DFT results

Compound & Space group & Case & Method & Remark & Result & observed \\
\hline
MgAl2O4 spinel & - & phosphorus replacing oxygen (P(O)), 1-in-32 replacement & DFT (r2SCAN) & - & net magnetic moment of the simulation cell (spin only) 1 μB; largest single-site spin moment (m_max) 0.423 μB & - \\
MnCo8 & I4/mmm, #139 & - & DFT (PBEsol) & - & bulk modulus B 192 GPa & - \\
BaSrCaFeO6 & F-43m, #216 & scandium replacing calcium (Sc(Ca)), 1-in-4 replacement & DFT (LDA) & doubtful: it includes the strain energy of another functional's geometry & ΔE_sub -3.66 eV & - \\
Ba2LaCu5S6 & C2/m, #12 & neutral xenon interstitial defect (Xe(i)), pure-element reservoirs, 42-atom supercell & DFT (r2SCAN) & doubtful: it includes the strain energy of another functional's geometry & E_form 5.99 eV & - \\
RbCrCl3 & C2/c, #15 & neutral hydrogen interstitial defect (H(i)), 40 atoms per supercell & DFT (PBEsol) & not the ground state & theoretical largest energy gap near the Fermi level 0.364 eV; theoretical electronic gap between occupied and empty levels 0.364 eV & - \\
Hf5Te4(101) surface & I4/m, #87 & 14.1 Å thick & MACE-MPA-0 (machine-learned potential) & - & surface energy σ 1.06 J/m2 & - \\
Rb2LiCdF6 & Fm-3m & neutral Li-on-Cd antisite, 40-atom cell & hybrid DFT (HSE06) & doubtful: the average over energy may be far from the value at the Fermi level itself, and can even change the other way & average DOS within approximately ±0.4 eV of the Fermi level 0.688 states/eV per atom & - \\
BaCu2O2 & I41/amd & Mn substituting for Cu, 1 in 12 & hybrid DFT (HSE06) & - & theoretical largest energy gap near the Fermi level 1.069 eV; theoretical electronic gap between occupied and empty levels 0.863 eV; net magnetic moment of the simulation cell (spin only) 4 μB; largest single-site spin moment (m_max) 3.586 μB & - \\
ZnAlNO & Pca21 & (100) surface, 11.0 Å film & DFT (r2SCAN) & - & surface energy σ 1.73 J/m2 & - \\
wurtzite BP & P63mc & neutral P interstitial, 36-atom cell & DFT (r2SCAN) & - & maximum host-atom displacement Δr_max 1.081 Å & - \\
TiNbGe & P4/nmm & Mg substituting for Ti, 1 in 8 & DFT (PBEsol) & - & average DOS within approximately ±0.4 eV of the Fermi level 0.690 states/eV per atom & - \\
Pb4SnS5 & C2/m, #12 & - & rVV10 & - & theoretical largest energy gap near the Fermi level 0.247 eV; theoretical electronic gap between occupied and empty levels 0.247 eV & Pb0.8Sn0.2S (alloy, Pnma): band gap = 1.22 eV (295 K, diffuse reflectance) \\